formula; symmetry; system; method; result; experiment
Ru3NiSi4; Pm, no. 6; (100) in-plane biaxial strain of -2.4%; DFT-LDA; density of electronic states g(E) within roughly 0.2 eV on either side of the Fermi level 0.383 states/eV per atom; -
ordered In0.25Ga0.75Se; P3m1, no. 156; -; PBE+D3(BJ); "directionally averaged hole effective mass (harmonic mean) 0.171 mₑ; shear modulus (VRH average) 18.00 GPa; Young's modulus (Voigt–Reuss–Hill average) 45.07 GPa; elastic stiffness constant C11 83.73 GPa; elastic stiffness constant C12 24.49 GPa"; -
Na2Hg2CSe; P-6m2, no. 187; -; MACE-MPA-0 (machine-learned potential); "elastic stiffness constant C11 48.73 GPa; elastic stiffness constant C12 71.26 GPa; elastic stiffness constant C13 19.01 GPa; elastic stiffness constant C33 16.47 GPa; elastic stiffness constant C44 10.10 GPa"; -
Sn2GeSiO8; Cmmm, no. 65; (010) in-plane biaxial strain of -1%; GGA-PBEsol; calculated direct band gap 1.657 eV; -
CuO; P4_2/mmc, no. 131; under 8 GPa pressure; GGA-PBE; "a 2.875 angstrom; unit-cell parameter c 5.148 angstrom; crystal density 6.210 g/cc; mean nearest-neighbor separation 1.929 angstrom; minimum first-shell distance around Cu 1.929 angstrom; maximum first-shell bond length around copper 1.929 angstrom"; CuO (C2/c) at ambient pressure: density = 6.5 g/cm³ (298 K)
SrZn2PAs; P3m1, no. 156; -; MACE-MPA-0 (machine-learned potential); ΔEf -0.68 eV/atom; -
Ta3Ru3Ge2Si; P-6; -; MACE-MPA-0 (machine-learned potential); elastic stiffness constant C44 94.82 GPa; -
ordered ZnSe0.875Te0.125; R3m, no. 160; uniaxially strained by -0.75% along [0001]; GGA-PBEsol; cell volume per atom 23.0 Å3/atom; -
NbRu3O8; Cmmm, no. 65; -; GGA-PBE; "a 6.684 angstrom; length of lattice vector b 6.785 angstrom; unit-cell parameter c 5.821 angstrom; crystal density 6.593 g/cc; mean nearest-neighbor separation 1.969 angstrom"; -
InNaO; P4/mmm, no. 123; -; GGA-PBEsol; ΔEf -0.96 eV/atom; -
Li4SiO4; Cmcm, no. 63; -; GGA-PBE; electron band mass 0.62 mₑ; -
NiAl; Cmcm, no. 63; -; GGA-PBEsol; cell volume per atom 12.2 Å3/atom; NiAl (Pm-3m): volume = 11.96 Å³/atom (diffraction)